First-principles data

monoclinic tin carbide (SnC) (space group P2₁/m), pressurized to 2.5 GPa; GGA-PBEsol; density of states within about 0.2 eV of the Fermi level 0.312 states/eV per atom
hexagonal vanadium ditelluride (VTe₂) (space group P6₃mc), pressurized to 2 GPa; SOGGA11; density of states within about 0.2 eV of the Fermi level 0.892 states/eV per atom
tetragonal dizirconium silicide (Zr₂Si) (space group P4/nmm); r2SCAN meta-GGA; density of states within about 0.2 eV of the Fermi level 0.630 states/eV per atom
rhombohedral Ga₅N₃P₂ (space group R3m); DFT-LDA; density of states within about 0.2 eV of the Fermi level 0.047 states/eV per atom
rhombohedral Zn₄Co₃ (space group R-3m), fixed Ir₃Zn₄ cell; HISS (remark: doubtful: a control may not isolate what it is meant to, or may not be quite as described); density of states within about 0.2 eV of the Fermi level 0.256 states/eV per atom; spin polarisation near the Fermi level -21.54 %; largest spin moment on one atom 1.967 μB
Ca3CuN2O (space group P4/mmm), +2% uniaxial strain along [001]; r²SCAN+D3(BJ); density of states within about 0.2 eV of the Fermi level 0.533 states/eV per atom; energy relative to the unstrained cell 3.954 meV/atom; uniaxial stress, positive in tension 4.200 GPa
TaNiGa (space group P-62m), -1% biaxial strain in the (0001) plane; GGA-PBEsol; density of states within about 0.2 eV of the Fermi level 0.441 states/eV per atom; energy relative to the unstrained cell 2.024 meV/atom; mean in-plane stress, positive in tension -2.310 GPa
cubic ZnNiFeTi (space group F-43m), fixed TiFeNiAl cell; mBEEF; density of states within about 0.2 eV of the Fermi level 0.320 states/eV per atom; mean Fermi velocity 2.756 10⁵ m/s; largest spin moment on one atom 0.768 μB
CaPdPO6 (space group P312), -3.6% biaxial strain in the (0001) plane, other dimensions held; HSE06 hybrid DFT (remark: doubtful: the average over energy may be far from the value at the Fermi level itself, and can even change the other way); density of states within about 0.2 eV of the Fermi level 0.433 states/eV per atom
rhombohedral samarium oxyfluoride (SmOF) (space group R-3m); SOGGA; density of states within about 0.2 eV of the Fermi level 2.140 states/eV per atom; spin polarisation near the Fermi level 100 %; largest spin moment on one atom 4.997 μB
orthorhombic Zr₃CdSe (space group Cmcm); AM05; density of states within about 0.2 eV of the Fermi level 0.813 states/eV per atom
L12 Fe₃Ge, uniaxial strain ∥ [001]: +2%, transverse dimensions constant; SCAN+rVV10; density of states within about 0.2 eV of the Fermi level 0.419 states/eV per atom; mean Fermi velocity 5.040 10⁵ m/s; spin polarisation near the Fermi level 10.27 %; largest spin moment on one atom 2.661 μB; energy relative to the unstrained cell 4.881 meV/atom; uniaxial stress, positive in tension 5.473 GPa [experimental value: unstrained Fe3Ge (Pm-3m): ordered moment 2.2 μB (for Fe, by magnetisation measurements)]
tetragonal Zn₃Rh₄P (space group I4/mmm); HSE06 hybrid DFT; density of states within about 0.2 eV of the Fermi level 0.152 states/eV per atom
tetragonal Bi₃CuRh₄La₂ (space group P-4m2); HSE06 hybrid DFT; density of states within about 0.2 eV of the Fermi level 0.368 states/eV per atom
TiTa2Ge6 (space group C222), +2.4% uniaxial strain along [001], other dimensions held; GGA-PBEsol; density of states within about 0.2 eV of the Fermi level 0.277 states/eV per atom; uniaxial stress, positive in tension 8.590 GPa
tetragonal Al₂CdZr (space group P4/mmm); HSEsol+SOC; density of states within about 0.2 eV of the Fermi level 0.212 states/eV per atom; mean Fermi velocity 9.562 10⁵ m/s; shear modulus (Hill average) 75.20 GPa; Young's modulus (Hill average) 183.4 GPa; elastic constant C11 205.0 GPa; elastic constant C12 69.33 GPa
tetragonal CoVGe₂ (space group P4/nmm), +1% biaxial strain parallel to (001); DFT-LDA; density of states within about 0.2 eV of the Fermi level 0.754 states/eV per atom; energy relative to the unstrained cell 2.726 meV/atom; mean in-plane stress, positive in tension 3.313 GPa
Re3FePdNi3 (space group P4mm); r2SCAN meta-GGA; density of states within about 0.2 eV of the Fermi level 0.901 states/eV per atom; spin polarisation near the Fermi level -12.43 %; largest spin moment on one atom 3.105 μB
tetragonal Au₂MoNb₂ (space group I4/mmm); DFT-LDA; density of states within about 0.2 eV of the Fermi level 0.561 states/eV per atom
tetragonal CdCuGe₂As₄ (space group I-4); r2SCAN meta-GGA; density of states within about 0.2 eV of the Fermi level 0.462 states/eV per atom
tetragonal SnU (space group P4/mmm); OFR2 (remark: doubtful: it relaxed to a cell whose proportions differ from the given one's by over 8%); density of states within about 0.2 eV of the Fermi level 1.996 states/eV per atom; mean Fermi velocity 2.042 10⁵ m/s; spin polarisation near the Fermi level 64.33 %; largest spin moment on one atom 2.859 μB
LaB4C4 (space group P-6m2), -1.2% biaxial strain in the (0001) plane; GGA-PBEsol; density of states within about 0.2 eV of the Fermi level 0.373 states/eV per atom; energy relative to the unstrained cell 6.757 meV/atom; mean in-plane stress, positive in tension -6.952 GPa
CoInCu4 (space group Pm); GGA-PBEsol; density of states within about 0.2 eV of the Fermi level 0.628 states/eV per atom; spin polarisation near the Fermi level -43.33 %; largest spin moment on one atom 1.263 μB
orthorhombic PdPt₅Ge₃ (space group Amm2); vdW-DF2; density of states within about 0.2 eV of the Fermi level 0.265 states/eV per atom